1. AlBNP in P3m1, #156: HSE06 theoretical minimum direct band gap 2.165 eV
2. LiAuS in Fddd, #70, +2% isotropic strain within the (100) plane: HSE06@PBE theoretical minimum direct band gap 2.131 eV
3. ordered W0.25Mo0.75S1.75Te0.25 in P3m1, #156: HSE06@PBE theoretical minimum direct band gap 1.700 eV
4. ScOF in R-3m, #166: HSE03 theoretical minimum direct band gap 6.042 eV
5. Au2GeO2 in C2/c, #15: PBE theoretical minimum direct band gap 0.942 eV
6. tetragonal ZrO2: GW (G0W0 from PBE) theoretical minimum direct band gap 5.580 eV [measured: ZrO2 (tetragonal, P42/nmc): smallest direct gap = 5.87 eV (film, nanostructure, 5 nm layers in Al2O3 nanolaminate, Al2O3 absorption subtracted, optical transmission and reflection)]
7. In2AlN3 in Imm2, #44, -2.4% uniaxial deformation along [001]: LDA theoretical minimum direct band gap 0.637 eV
8. rhombohedral Ba2BiTaO6: BLYP theoretical minimum direct band gap 2.732 eV [measured: Ba2BiTaO6 (R-3): band gap = 3.2 eV (film, 40 nm, optical absorption)]